DFT results

PBE+D3(BJ) run on LaI3 (space group R-3) finished: mean atomic volume = 46.1 Å³/atom
PBEsol run on Co3S4 (space group I4_1/amd), Fe on the Co site (FeCo) (6-fold site), 1 of 12 replaced finished: total spin moment ms of the cell = 0.592 Bohr magnetons, maximum spin magnetic moment on a single atom = 0.556 Bohr magnetons
PET-OMat-S (machine-learned potential) run on Fe7Ni (space group Cmmm), neutral Fe vacancy (VFe) (site 4 of 4), nickel-rich, 32 atoms/cell finished: E_form = 1.96 eV
PBEsol run on wolframite NiWO4, (001) face, 7.4 Å thick finished: IP = 6.26 eV
PBE+D3(BJ) run on MgCd2Cl6 (space group P-31m), 2D slab, 3L finished: cleavage energy = 0.20 J/m²
PBE run on Ge3Sn2SiN8 (space group R-3m) finished: a-axis length = 6.032 angstrom, c-axis lattice parameter = 14.71 angstrom
HSE06@PBE run on GaAlAs2 (space group Pmn2_1), (100) face, 6.0 Å thick finished: electron affinity χ = 4.66 eV
r2SCAN+rVV10 run on TiSi2O6 (space group C2), neutral O vacancy (VO) (site 3 of 3), 36-atom cell, chemical potentials of the pure elements finished: E_form = 5.85 eV
PBE run on Al2SeS, Br on the Se site (BrSe) in a sheet, 1 of 9 replaced finished: a-axis length = 3.668 angstrom, thickness excluding van der Waals radii = 4.894 angstrom, average of the 3 shortest interatomic distances from the doping site = 2.626 angstrom, change in the in-plane area per atom = -0.553 %
PBEsol run on YSc5N6 (space group P2/m) finished: formation energy = -2.03 eV per atom
HSE06@PBE run on Ge2SSe (space group P2_1/m) finished: calculated lowest direct band-gap energy E_dir = 1.613 eV; vs experimental value: Ge2SSe (alloy, Pnma): smallest direct gap = 1.38 eV (polarised absorption and photoreflectance)
PET-OMat-S (machine-learned potential) run on Th2Cu (space group I4/mcm) (remark: without LO-TO splitting) finished: highest optical phonon frequency at Γ = 132 cm-1
LDA run on GaAlPSb (space group R3m), (11-20) face, 4.1 Å thick (remark: doubtful: it includes the strain energy of another functional's geometry) finished: surface formation energy = 0.65 J/m²
PBEsol run on InS (space group Fm-3m) finished: mean atomic volume = 21.8 Å³/atom; vs experimental value: InS (Pnnm): volume = 23.29 Å³/atom (diffraction)
HSE03 run on wurtzite-derived MgGeN2 finished: calculated lowest direct band-gap energy E_dir = 3.879 eV; vs experimental value: MgGeN2 (Pna21): band gap = 4.28 eV (film, optical transmittance)
PET-OMAD-S (machine-learned potential) run on CuAgCl2 (space group P-4m2) finished: highest Gamma-point phonon wavenumber of the calculated cell = 245.2 cm-1